Simulation summary

With HSE06, we obtain for ordered TlAgTe0.5S0.5 in P21/m a calculated VBM–CBM gap of 1.1 eV. In experiments on Cs3Sb2I9 (P-3m1), the band gap is 2.05 eV (layered perovskite). With HSE06, we obtain for layered Cs3Sb2I9 a calculated VBM–CBM gap of 1.8 eV. As measured, Bi1 F1 O1 (P4/nmm) has a band gap of 3.64 eV (optical gap). With HSE06, we obtain for Bi1 F1 O1 in P4/nmm a calculated VBM–CBM gap of 3.3 eV. With r2SCAN+U, we obtain for Mn1 O6 Os2 in R3 a calculated VBM–CBM gap of 0.5 eV. Calculations on Ba1 Bi1 Ce1 Na1 O6 in F-43m with r2SCAN yield a calculated VBM–CBM gap of 2.4 eV. Calculations on ScUO4 in C2/c with HSE06 yield a calculated VBM–CBM gap of 2.6 eV. Calculations on CsTl2F3 in Cmcm with HSEsol yield a calculated VBM–CBM gap of 4.3 eV. Calculations on Hf1 O4 Rb1 Sc1 in P21/m with HSE06 yield a calculated VBM–CBM gap of 5.8 eV.